Calculated properties

Calculations on chalcopyrite AgAlS2 [I-42d] with TASK yield a computed widest gap near the Fermi level of 3.589 eV and a computed gap between filled and empty levels of 3.589 eV. In experiments on AgAlS2 (I-42d), the band gap is 3.13 eV (chalcopyrite).
With r2SCAN+rVV10, we obtain for a neutral Al vacancy (site 2 of 7) in Al7P6As [R3m] (56-atom cell) (remark: doubtful: the moment doesn't fit the electron count, so bands are partly filled on this k-mesh) a computed widest gap near the Fermi level of 0.638 eV and a computed gap between filled and empty levels of 0.000 eV.
Calculations on W substituting for V in FeVO4 [I-4m2] (1 in 4) with r2SCAN yield a computed widest gap near the Fermi level of 2.047 eV and a computed gap between filled and empty levels of 0.000 eV. In experiments on undoped FeVO4 (phase I, P-1), the band gap is 2.1 eV.
With GW (G₀W₀@r2SCAN), we obtain for Br substituting for Cl in ZnN4H8Cl2 [C2/m] (1 in 6) a computed widest gap near the Fermi level of 7.101 eV and a computed gap between filled and empty levels of 7.101 eV.
Calculations on a Se_S center (3-fold site) in trigonal Bi4As2S3 [P-3m1] (1 in 12) with HSE06+D3(BJ) yield a computed widest gap near the Fermi level of 0.859 eV and a computed gap between filled and empty levels of 0.859 eV.
Calculations on BaPdI4O12 [P1] with HSEsol yield a computed widest gap near the Fermi level of 3.855 eV and a computed gap between filled and empty levels of 3.855 eV. When it is measured, the band gap is 1.97 eV (UV-vis diffuse reflectance).
With HISS, we obtain for a Sb_Se center (site 1 of 6) in a sheet of WMo4S4Se6 (1 in 12) (remark: doubtful: a hybrid seldom loses a moment, so this one has probably kept a false state from its start) a computed widest gap near the Fermi level of 1.733 eV, a computed gap between filled and empty levels of 0.000 eV, a net spin moment of the cell of 0.000 μB and a largest spin moment on one atom of 0.227 μB.
Calculations on a neutral Sc_Y center in rhombohedral YScCSe [R3m] (64-atom cell) with DD-r2SCANH yield a computed widest gap near the Fermi level of 0.810 eV and a computed gap between filled and empty levels of 0.810 eV.